| Compound | Space group | observed | Method | Remark | Result |
|---|---|---|---|---|---|
| trigonal Na₉Ta₂VTe₁₂ | P3m1, trigonal | - | PET-MAD-S 1.6 (machine-learned potential) | - | arithmetic mean of the Voigt and Reuss shear moduli 6.67 GPa; Hill-averaged Young's modulus 18.12 GPa; maximum phonon frequency at Γ (simulation cell) 310.7 cm^-1; VRH Poisson's ratio 0.357; polycrystalline longitudinal elastic wave velocity v_l 2.519 km/s; aggregate shear-wave velocity V_S 1.186 km/s |
| Ga4PAs2Sb | I-4 | - | GFN1-xTB (tight binding) | - | arithmetic mean of the Voigt and Reuss shear moduli 29.21 GPa; Hill-averaged Young's modulus 75.33 GPa; C11 86.90 GPa; C12 46.12 GPa; C13 46.04 GPa; C33 85.98 GPa |
| triclinic FePdNi₂Pt | P1, triclinic | - | EAM (force field) | - | arithmetic mean of the Voigt and Reuss shear moduli 49.51 GPa; Hill-averaged Young's modulus 136.3 GPa; maximum phonon frequency at Γ (simulation cell) 270.3 cm^-1; ΔE_mix vs. P1̄ FePdNi₃ and P1̄ FePdPt₃ -28.05 meV atom⁻¹; VRH Poisson's ratio 0.377; polycrystalline longitudinal elastic wave velocity v_l 4.436 km/s |
| Cu12AlSn3 | P-6m2 | - | PET-OMat-S (machine-learned potential) | - | arithmetic mean of the Voigt and Reuss shear moduli 42.25 GPa; Hill-averaged Young's modulus 112.3 GPa; maximum phonon frequency at Γ (simulation cell) 254.5 cm^-1; ΔE_mix vs. P63/mmc Cu₃Sn and P63/mmc Cu₃Al 17.12 meV atom⁻¹; VRH Poisson's ratio 0.329; polycrystalline longitudinal elastic wave velocity v_l 4.407 km/s |
| Te | C2 | Te (A8, P3121): shear modulus = 16.67 GPa (approximate), Young's modulus = 41.2 GPa; Te (P3121): Debye temperature = 153 K (low-temperature value); Te (P3221): transverse speed of sound = 1.41 km/s (polycrystal, 98% dense, ultrasonic pulse-echo); Te (hexagonal, P3121): Poisson's ratio = 0.33, longitudinal speed of sound = 2610 m/s (293 K) | r2SCAN+D3(BJ) | - | arithmetic mean of the Voigt and Reuss shear moduli 15.48 GPa; Hill-averaged Young's modulus 37.70 GPa; VRH Poisson's ratio 0.217; polycrystalline longitudinal elastic wave velocity v_l 2.637 km/s; aggregate shear-wave velocity V_S 1.585 km/s; Debye temperature (elastic) 160.5 K |
| Hf3Zr2C2N3 | R3m | - | SevenNet-0 (machine-learned potential) | - | arithmetic mean of the Voigt and Reuss shear moduli 117.3 GPa; Hill-averaged Young's modulus 304.7 GPa; C11 403.5 GPa; C12 168.1 GPa; C13 182.5 GPa; C33 391.0 GPa |
| post-perovskite calcium stannate | - | CaSnO3 (Pnma): shear modulus = 89.3 GPa (powder, ultrasonic interferometry); CaSnO3 (orthorhombic, Pnma): longitudinal speed of sound = 6.97 km/s (polycrystal), transverse speed of sound = 4.02 km/s (polycrystal) | rigid-ion Morse (force field) | - | arithmetic mean of the Voigt and Reuss shear moduli 78.45 GPa; Hill-averaged Young's modulus 200.6 GPa; VRH Poisson's ratio 0.278; polycrystalline longitudinal elastic wave velocity v_l 6.725 km/s; aggregate shear-wave velocity V_S 3.727 km/s; Debye temperature (elastic) 537.5 K |
| monoclinic YLuS₂Te | C2, monoclinic | - | DFT (PBEsol) | doubtful: it relaxed to a cell whose proportions differ from the given one's by over 8% | arithmetic mean of the Voigt and Reuss shear moduli 25.32 GPa; Hill-averaged Young's modulus 65.08 GPa; ΔE_mix vs. Immm Lu₂S₂Te and Immm Y₂S₂Te 1.903 meV atom⁻¹; VRH Poisson's ratio 0.285; polycrystalline longitudinal elastic wave velocity v_l 3.961 km/s; aggregate shear-wave velocity V_S 2.172 km/s |
| tetragonal Y₂Sb | P4/nmm, tetragonal | - | PET-MAD-S 1.6 (machine-learned potential) | - | arithmetic mean of the Voigt and Reuss shear moduli 34.51 GPa; Hill-averaged Young's modulus 86.68 GPa; C11 92.81 GPa; C12 43.57 GPa; C13 29.62 GPa; C33 146.0 GPa |
| monoclinic La₂ZnCd₂Ga₂ | Cm, monoclinic | - | SevenNet-0 (machine-learned potential) | - | arithmetic mean of the Voigt and Reuss shear moduli 13.37 GPa; Hill-averaged Young's modulus 37.20 GPa; maximum phonon frequency at Γ (simulation cell) 142.3 cm^-1; ΔE_mix vs. C2/m La₂Zn₃Ga₂ and C2/m La₂Cd₃Ga₂ -1.106 meV atom⁻¹; VRH Poisson's ratio 0.391; polycrystalline longitudinal elastic wave velocity v_l 3.263 km/s |
| orthorhombic Al₂In₂SbTe₃ | Imm2, orthorhombic | - | PET-MAD-S 1.6 (machine-learned potential) | - | arithmetic mean of the Voigt and Reuss shear moduli 30.46 GPa; Hill-averaged Young's modulus 76.06 GPa; maximum phonon frequency at Γ (simulation cell) 235.0 cm^-1; VRH Poisson's ratio 0.248; polycrystalline longitudinal elastic wave velocity v_l 3.862 km/s; aggregate shear-wave velocity V_S 2.235 km/s |
| monoclinic Sr₄Cu₂Al₃ | C2/m, monoclinic | - | PET-OMat-S (machine-learned potential) | - | arithmetic mean of the Voigt and Reuss shear moduli 14.07 GPa; Hill-averaged Young's modulus 35.96 GPa; VRH Poisson's ratio 0.279; polycrystalline longitudinal elastic wave velocity v_l 3.549 km/s; aggregate shear-wave velocity V_S 1.966 km/s; Debye temperature (elastic) 213.9 K |
| cubic Ba₂ZrTaO₆ | Fm3̄m, cubic | - | MACE-MPA-0 (machine-learned potential) | - | arithmetic mean of the Voigt and Reuss shear moduli 75.04 GPa; Hill-averaged Young's modulus 192.4 GPa; maximum phonon frequency at Γ (simulation cell) 637.5 cm^-1; ΔE_mix vs. Pm3̄m BaTaO₃ and Pm3̄m BaZrO₃ -6.156 meV atom⁻¹; VRH Poisson's ratio 0.282; polycrystalline longitudinal elastic wave velocity v_l 5.850 km/s |
| tetragonal Ba₂Sr₂S₃O | I4/mmm, tetragonal | - | MACE-MPA-0+D3(BJ) (machine-learned potential) | - | arithmetic mean of the Voigt and Reuss shear moduli 28.01 GPa; Hill-averaged Young's modulus 69.56 GPa; maximum phonon frequency at Γ (simulation cell) 317.1 cm^-1; VRH Poisson's ratio 0.242; polycrystalline longitudinal elastic wave velocity v_l 4.417 km/s; aggregate shear-wave velocity V_S 2.578 km/s |
| trigonal La₂Pd₆In | P3̄m1, trigonal | - | DFT (PBEsol) | - | arithmetic mean of the Voigt and Reuss shear moduli 32.72 GPa; Hill-averaged Young's modulus 89.22 GPa; C11 183.7 GPa; C12 82.98 GPa; C13 81.86 GPa; C33 133.4 GPa |
| orthorhombic Zr₃GeO | Cmcm, orthorhombic | - | SevenNet-0 (machine-learned potential) | - | arithmetic mean of the Voigt and Reuss shear moduli 51.89 GPa; Hill-averaged Young's modulus 140.2 GPa; VRH Poisson's ratio 0.351; polycrystalline longitudinal elastic wave velocity v_l 5.630 km/s; aggregate shear-wave velocity V_S 2.696 km/s; Debye temperature (elastic) 352.1 K |
| orthorhombic Cu₂Ta₃NbSb₆ | Fmm2, orthorhombic | - | PET-OMAD-S (machine-learned potential) | - | arithmetic mean of the Voigt and Reuss shear moduli 73.66 GPa; Hill-averaged Young's modulus 186.7 GPa; maximum phonon frequency at Γ (simulation cell) 232.9 cm^-1; ΔE_mix vs. P4̄m2 CuNb₂Sb₃ and P4̄m2 CuTa₂Sb₃ -0.373 meV atom⁻¹; VRH Poisson's ratio 0.267; polycrystalline longitudinal elastic wave velocity v_l 4.646 km/s |
| hexagonal Mg₂MnNi₃ | P6₃/mmc, hexagonal | - | PET-OMat-S (machine-learned potential) | - | arithmetic mean of the Voigt and Reuss shear moduli 60.62 GPa; Hill-averaged Young's modulus 147.2 GPa; C11 172.0 GPa; C12 31.40 GPa; C13 39.80 GPa; C33 209.8 GPa |
| monoclinic Sr₂Ag₂ZrSe₂S₃ | C2/m, monoclinic | - | SevenNet-0+D3(BJ) (machine-learned potential) | - | arithmetic mean of the Voigt and Reuss shear moduli 21.03 GPa; Hill-averaged Young's modulus 56.44 GPa; maximum phonon frequency at Γ (simulation cell) 286.2 cm^-1; ΔE_mix vs. C2/m Sr₂Ag₂ZrS₅ and C2/m Sr₂Ag₂ZrSe₅ -1.797 meV atom⁻¹; VRH Poisson's ratio 0.342; polycrystalline longitudinal elastic wave velocity v_l 4.053 km/s |
| CuHg2GaTe3S | Cm | - | SevenNet-0 (machine-learned potential) | - | arithmetic mean of the Voigt and Reuss shear moduli 10.67 GPa; Hill-averaged Young's modulus 29.36 GPa; maximum phonon frequency at Γ (simulation cell) 270.0 cm^-1; ΔE_mix vs. I4̄2m CuHg₂GaS₄ and I4̄2m CuHg₂GaTe₄ 16.98 meV atom⁻¹; VRH Poisson's ratio 0.375; polycrystalline longitudinal elastic wave velocity v_l 2.845 km/s |
| Fe2Co4SiGe3 | Pmm2 | - | MACE-MPA-0 (machine-learned potential) | - | arithmetic mean of the Voigt and Reuss shear moduli 67.41 GPa; Hill-averaged Young's modulus 179.0 GPa; maximum phonon frequency at Γ (simulation cell) 387.8 cm^-1; ΔE_mix vs. Pmma FeCo₂Ge₂ and Pmma FeCo₂Si₂ 4.675 meV atom⁻¹; VRH Poisson's ratio 0.328; polycrystalline longitudinal elastic wave velocity v_l 5.805 km/s |
| hexagonal SrHOI | P6₃mc, hexagonal | - | MACE-MPA-0 (machine-learned potential) | - | arithmetic mean of the Voigt and Reuss shear moduli 10.19 GPa; Hill-averaged Young's modulus 27.74 GPa; C11 55.76 GPa; C12 26.82 GPa; C13 18.89 GPa; C33 60.52 GPa |
| CuAgSn2Zn2Mn2Se8 | C2 | - | SevenNet-0 (machine-learned potential) | - | arithmetic mean of the Voigt and Reuss shear moduli 9.85 GPa; Hill-averaged Young's modulus 27.54 GPa; maximum phonon frequency at Γ (simulation cell) 194.6 cm^-1; ΔE_mix vs. I4̄ CuSnZnMnSe₄ and I4̄ AgSnZnMnSe₄ 0.589 meV atom⁻¹; VRH Poisson's ratio 0.398; polycrystalline longitudinal elastic wave velocity v_l 3.393 km/s |
| monoclinic LaAgSeTe | P2₁/c, monoclinic | - | PET-OMat-S (machine-learned potential) | - | arithmetic mean of the Voigt and Reuss shear moduli 19.24 GPa; Hill-averaged Young's modulus 50.82 GPa; VRH Poisson's ratio 0.320 |
| tetragonal TaV₃Pd₄ | I4mm, tetragonal | - | PET-OMat-S (machine-learned potential) | - | arithmetic mean of the Voigt and Reuss shear moduli 33.77 GPa; Hill-averaged Young's modulus 95.37 GPa; maximum phonon frequency at Γ (simulation cell) 251.1 cm^-1; ΔE_mix vs. P4/nmm TaPd and P4/nmm VPd 17.46 meV atom⁻¹; VRH Poisson's ratio 0.412; polycrystalline longitudinal elastic wave velocity v_l 4.639 km/s |
| Ru5Ni3 | P3m1 | - | SevenNet-l3i5 (machine-learned potential) | - | arithmetic mean of the Voigt and Reuss shear moduli 75.77 GPa; Hill-averaged Young's modulus 203.2 GPa; C11 332.2 GPa; C12 192.9 GPa; C13 126.3 GPa; C33 362.4 GPa |
| trigonal YSiTe₃ | P3̄1m, trigonal | - | MACE-MPA-0+D3(BJ) (machine-learned potential) | - | arithmetic mean of the Voigt and Reuss shear moduli 13.02 GPa; Hill-averaged Young's modulus 31.72 GPa; C11 59.47 GPa; C12 13.90 GPa; C13 4.04 GPa; C33 24.67 GPa |
| Ti3MoCo2SiGe2 | Pm | - | SevenNet-0 (machine-learned potential) | - | arithmetic mean of the Voigt and Reuss shear moduli 39.37 GPa; Hill-averaged Young's modulus 109.2 GPa; maximum phonon frequency at Γ (simulation cell) 350.1 cm^-1; VRH Poisson's ratio 0.388; polycrystalline longitudinal elastic wave velocity v_l 5.598 km/s; aggregate shear-wave velocity V_S 2.399 km/s |
| Mn6CN2 | P-31m | - | MACE-MPA-0 (machine-learned potential) | - | arithmetic mean of the Voigt and Reuss shear moduli 87.74 GPa; Hill-averaged Young's modulus 201.8 GPa; C11 202.7 GPa; C12 38.43 GPa; C13 42.99 GPa; C33 210.3 GPa |
| cubic ordered Ta₀.₇₅Nb₀.₂₅Mo | Im3̄m, cubic | - | DFT (r2SCAN) | doubtful | arithmetic mean of the Voigt and Reuss shear moduli 80.42 GPa; Hill-averaged Young's modulus 216.8 GPa; C11 399.8 GPa; VRH Poisson's ratio 0.348; polycrystalline longitudinal elastic wave velocity v_l 5.205 km/s; aggregate shear-wave velocity V_S 2.514 km/s |
| LaCrF6 | Fm-3m | - | MACE-MPA-0 (machine-learned potential) | - | arithmetic mean of the Voigt and Reuss shear moduli 30.02 GPa; Hill-averaged Young's modulus 79.07 GPa; C11 177.1 GPa; C12 19.52 GPa; C44 13.62 GPa; VRH Poisson's ratio 0.317 |
| monoclinic Cs₂AuCuSe₂ | C2/m, monoclinic | - | PET-OMAD-S (machine-learned potential) | - | arithmetic mean of the Voigt and Reuss shear moduli 6.50 GPa; Hill-averaged Young's modulus 17.13 GPa; VRH Poisson's ratio 0.318; polycrystalline longitudinal elastic wave velocity v_l 2.170 km/s; aggregate shear-wave velocity V_S 1.120 km/s; Debye temperature (elastic) 112.5 K |